Simulation summary

We ran PBEsol on ZnCd5Te6 (space group P31m, trigonal) and found that its highest Γ-point phonon frequency of the simulation cell is 171.5 cm-1 and its energy relative to the composition-weighted average of ZnTe and CdTe in their P63mc forms is 2.809 meV atom⁻¹.
When SrLaAl2Si2 (space group P-3m1, trigonal) is calculated with HSE06, the ΔE_f is -0.56 eV atom⁻¹.
We ran PET-MAD-S 1.6 (machine-learned potential) on Fr2AgGaF6 (space group Fm-3m) (+1.5% biaxial strain in the (111) plane) (remark: without LO-TO splitting) and found that its top zone-centre optical mode is 463 cm-1.
When IrGe2 (space group Fm-3m, cubic) is calculated with WC, the ΔE_f is -0.26 eV atom⁻¹.
When ZrTe2S6 (space group C2/m, monoclinic) ((001)-plane biaxial strain: -3%) is calculated with HSE06+D3(BJ), the cell volume per atom is 21.9 Å^3/atom.
When SrCa3N2F2 (space group R-3m, rhombohedral) is calculated with HSE06, the transverse elastic wave velocity in the polycrystal is 3.587 km s⁻¹ and the Debye temperature from elastic constants is 465.2 K.
We ran rVV10 on α-SnSe (+1.6% [100] uniaxial strain) and found that its lowest ω_opt(Γ) (< 0 if imaginary) is 20.48 cm-1.
We ran SOGGA on Cd2Zn3Te5 (space group I-4m2) and found that its directional harmonic mean hole mass ⟨1/m_h*⟩⁻¹ is 0.172 m_0, its Voigt–Reuss–Hill shear modulus is 18.86 GPa, its isotropic Young's modulus in the Voigt–Reuss–Hill (VRH) scheme is 50.03 GPa, its elastic tensor component C11 is 77.62 GPa and its elastic tensor component C12 is 25.72 GPa.
When Ca4Mg2SbAsBi2 (space group Cm, monoclinic) is calculated with r2SCAN, the average first-shell bond length around the Mg site is 3.077 angstrom.
We ran PET-OMAD-S (machine-learned potential) on AlLa2Y (space group P4/mmm, tetragonal) (fixed MgLa2Y cell) (remark: doubtful: it relaxed to a cell whose proportions differ from the given one's by over 8%; without LO-TO splitting) and found that its top zone-centre optical mode is 137 cm-1.
When Sc4Nb4Sn3Ge (space group I4mm, tetragonal) is calculated with PET-OMat-S (machine-learned potential) (remark: without LO-TO splitting), the top zone-centre optical mode is 242 cm-1.
We ran HISS on Mg2Pd2Ga (space group Immm, orthorhombic) and found that its calculated VBM–CBM gap is 0.00 eV.
When YAlI4 (space group C2/m, monoclinic) is calculated with r²SCAN+rVV10, the calculated VBM–CBM gap is 0.63 eV.
In the lab, unstrained AgAlS2 (P3m1) shows a volume of 18.14 Å³/atom (diffraction). When AgAlS2 (space group P3m1, trigonal) ((10-10)-plane biaxial strain: +0.5%) is calculated with PBEsol, the cell volume per atom is 18.0 Å^3/atom.
When CdHg2ZnTeS3 (space group Amm2, orthorhombic) (shear strain of +4.5% between the [010] and [001] directions) is calculated with GAM, the lowest ω_opt(Γ) (< 0 if imaginary) is 21.13 cm-1.
When Ag3PoF (space group Pm-3m, cubic) is calculated with r2SCAN (remark: doubtful), the cell volume per atom is 20.6 Å^3/atom.
When Ti2VGeSi5 (space group C2, monoclinic) is calculated with r2SCAN, the cell volume per atom is 13.8 Å^3/atom.
When Sc3PdGa5 (space group P-62m, hexagonal) is calculated with WC, the calculated VBM–CBM gap is 0.00 eV.
When HfSn3S3Se5 (space group P3m1, trigonal) (+0.5% [11-20] uniaxial strain) is calculated with rVV10, the calculated minimum direct band gap is 0.746 eV.
We ran CAM-B3LYP on Ru3As7P5 (space group P1, triclinic) and found that its Voigt–Reuss–Hill shear modulus is 101.8 GPa, its isotropic Young's modulus in the Voigt–Reuss–Hill (VRH) scheme is 241.7 GPa, its highest Γ-point phonon frequency of the simulation cell is 455.1 cm-1, its ν_H is 0.187, its longitudinal wave speed c_L in a polycrystal is 6.565 km s⁻¹ and its transverse elastic wave velocity in the polycrystal is 4.073 km s⁻¹.
When ScPtPdIn (space group F-43m, cubic) ((111)-plane biaxial strain: -1.2%) is calculated with r2SCAN, the lattice constant a is 6.506 angstrom, the density is 11.13 g/cc, the mean nearest-neighbor separation is 2.802 angstrom, the smallest first-neighbour distance of palladium is 2.800 angstrom, the maximum first-shell bond length around palladium is 2.867 angstrom and the strain along the (111) plane normal is 1.050 %.
When CaIrGaAl (space group R3m, rhombohedral) is calculated with r2SCAN, the 300 K lattice-scattering resistivity in the basal plane is 13.19 micro-ohm cm, the ρ_ph(300 K) along c is 300.0 micro-ohm cm, the electron-phonon coupling constant λ is 0.372 and the conduction-electron mean free path at room temperature is 10.33 nm.
When Ir3Si (space group I4/mcm, tetragonal) is calculated with MS-PBEl, the calculated VBM–CBM gap is 0.00 eV.
Measurements on InN (P63mc) find a volume of 15.39 Å³/atom (diffraction). We ran LDA on InN (space group F-43m, cubic) and found that its cell volume per atom is 15.0 Å^3/atom.